Calculated properties

PBE gives cubic perovskite rubidium trifluorozincate (keeping the KZnF3 lattice) (remark: doubtful) a directionally averaged hole effective mass (harmonic mean) of 1.145 m0.
PBE+D3(BJ) gives CdCl2-type cadmium dibromide (under an applied pressure of 4 GPa) an a of 3.874 Å, a lattice parameter c of 17.69 Å, a theoretical density of 5.897 g/cm³, a mean distance to the closest neighbouring atom of 2.745 Å, a minimum first-shell distance around Br of 2.745 Å and a maximum first-shell Br–neighbour separation r_max of 2.745 Å. In the lab, CdBr2 (R-3m) at ambient pressure shows a = 3.95 Å and a density of 5.19 g/cm³ (298 K).
PBEsol predicts that Ag3Ir in #221 has a DOS within ~0.4 eV of EF of 0.764 states/eV per atom, a largest normal-mode wavenumber at the simulation cell's Brillouin-zone center of 196.5 cm^-1 and a ΔH_mix from the Fm-3m end members Ir and Ag of 414.3 meV per atom.
PBEsol on HSE06 bands+SOC predicts that YGaN2 in P-4m2 (+0.75% biaxial strain in the (110) plane) (remark: doubtful) has a spherically averaged electron mobility μn (300 K) of 490.7 cm2/V·s, an average in-plane electron mobility at 300 K (strain plane) of 499.6 cm2/V·s and a μe at 300 K (⊥ strained plane) of 472.7 cm2/V·s.
PET-OMAD-S (machine-learned potential) gives In3AlAs4 in P-4m2 (remark: without LO-TO splitting) a highest optical phonon frequency at Γ of 337 cm^-1.
LDA gives gallium monophosphide (biaxially strained by +0.5% in the (001) plane) an atomic volume of 20.0 Å³ per atom. Experimentally, unstrained GaP (F-43m) has a volume of 20.24 Å³/atom (diffraction).
PBEsol gives TiNbMoRh in F-43m an atomic volume of 15.3 Å³ per atom.
r²SCAN gives 2H-CuGaO2 in P63/mmc an electron band mass of 0.48 m0.